Calculated properties

HSE06 hybrid DFT run on UIr [P2_1/c, monoclinic], +4.5% uniaxial deformation along [010], cell otherwise fixed finished: theoretical band gap E_g = 0.00 eV; vs measured: unstrained UIr (P21/c): band gap = 0 eV (a metal, no gap)
PBEsol+DMFT run on NbCo4Ti5 [P4/mmm, tetragonal], fixed NbCo4Al5 cell finished: largest long-lived d-shell local moment in the paramagnetic state = 0.335 μB, max. d-shell μ_inst = 1.738 μB, ratio of the quasiparticle effective mass to the band mass = 1.391
MACE-MPA-0 (machine-learned potential) run on YRu12B6 [R-3m, rhombohedral] finished: ΔE_f = -0.17 eV per atom
PET-OMat-S (machine-learned potential) run on TaAu6Ni [P4/mmm] finished: ΔE_f = 0.13 eV per atom
DFT (PBEsol) run on Co3Al2Si [P4/mmm, tetragonal], alternating spin-up and spin-down (110) planes finished: net spin moment = 0.00 μ_B/atom
DFT (PBEsol) run on TaNi7 [C2/m, monoclinic], FM spin arrangement finished: net spin moment = 0.00 μ_B/atom
r2SCAN meta-GGA run on ZnGa2Se4 [Fd-3m] finished: theoretical lowest direct band-gap energy E_dir = 1.081 eV; vs measured: ZnGa2Se4 (defective stannite, I-42m): band gap = 2.32 eV (single crystal, 298 K, optical absorption)
r2SCAN meta-GGA run on Ta2N [P-31m], +1.5% biaxial strain in the (0001) plane finished: a-axis length = 5.369 Å, c-axis length = 4.874 Å, density ρ = 15.39 g/cm3, mean nearest-neighbour (NN) spacing = 2.159 Å, smallest first-neighbour distance of nitrogen = 2.154 Å, longest N bond length in the first coordination shell = 2.175 Å; vs measured: unstrained Ta2N (hexagonal): density = 15.81 g/cm³; unstrained Ta2N (trigonal, P-31m): a = 5.255, c = 4.919 Å
HSE06 hybrid DFT run on Zr2PdMn3Al2 [P3m1, trigonal], +1.6% (10-10) biaxial strain finished: theoretical band gap E_g = 0.00 eV
MS0 run on CrSe [P6_3/mmc, hexagonal] finished: net spin moment = 2.00 μ_B/atom
rev-vdW-DF2 run on CdSe [Cmcm, orthorhombic] finished: average DOS within approximately ±0.2 eV of the Fermi level = 0.077 states/eV per atom
PET-MAD-S 1.6 (machine-learned potential) run on Ga5AlP2As4 [Pmm2, orthorhombic], shear strain of +3.6% between the [010] and [001] directions finished: total energy per atom referenced to zero strain = 5.230 meV/atom, stress in shear = 2.067 GPa
DFT-LDA run on BeSnPBi [Cc, monoclinic] finished: average DOS within approximately ±0.2 eV of the Fermi level = 0.034 states/eV per atom
DFT (PBEsol) run on BiNbO4 [P-1, triclinic], -1% (010) biaxial strain finished: total energy per atom referenced to zero strain = 1.814 meV/atom, avg. in-plane stress (+ = tension) = -1.986 GPa
r2SCAN meta-GGA run on AgPSe [Pnma, orthorhombic] finished: ΔE_f = -0.08 eV per atom
r²SCAN+D3(BJ) run on BiSeI [P2_1/m, monoclinic] finished: ΔE_f = -0.61 eV per atom; vs measured: BiSeI (Pnma): formation enthalpy = -27.2 kcal/mol (vapour pressure measurement)
r²SCAN+D3(BJ) run on CH4N2S [P2_1/c, monoclinic], P = 8 GPa (remark: doubtful: two programs disagree under rVV10) finished: m_e* = 0.88 m_0
DFT (PBEsol) run on ScMnPt2 [P4/mmm, tetragonal], -1.2% (001) biaxial strain (remark: doubtful) finished: magneto-crystalline anisotropy energy per atom (positive values indicate an easy axis) = 0.518 meV/atom, magneto-crystalline anisotropy energy (MAE) per volume (positive values favour an easy axis) = 5.467 MJ/m³, total energy per atom referenced to zero strain = 3.871 meV/atom
DFT (PBEsol) run on ordered Cs0.5Rb0.5CdBi [P4mm, tetragonal], fixed CsRbMg2Bi2 cell finished: average DOS within approximately ±0.2 eV of the Fermi level = 0.119 states/eV per atom, G_VRH = 9.44 GPa, Hill-averaged Young's modulus = 24.15 GPa, elastic constant C11 = 40.11 GPa, elastic constant C12 = 10.67 GPa, elastic constant C13 = 11.23 GPa
DFT (PBEsol) run on PbHg3Te4 [I-42m, tetragonal] finished: minimum optical phonon frequency ω_min at the Γ point (imaginary modes negative) = 11.36 cm-1
rMS-RPBEl run on Nb5Pd2 [I4/mmm, tetragonal] finished: volume = 17.0 Å³/atom
DFT (PBEsol) run on Be3HgZn3S7 [R3m, rhombohedral] finished: m_e* = 0.29 m_0
PET-OMAD-S (machine-learned potential) run on Al4NP2Sb [P1, triclinic] finished: G_VRH = 35.01 GPa, Hill-averaged Young's modulus = 90.39 GPa, highest Gamma-point phonon wavenumber of the calculated cell = 757.2 cm-1, configurational energy relative to the ordered Pm structure containing 46% unlike pairs = -9.151 meV/atom, ν_VRH = 0.291, isotropic aggregate V_P = 6.121 km s⁻¹
HSE06 hybrid DFT run on NaCuMnTeSe [P3m1, trigonal] finished: theoretical band gap E_g = 0.82 eV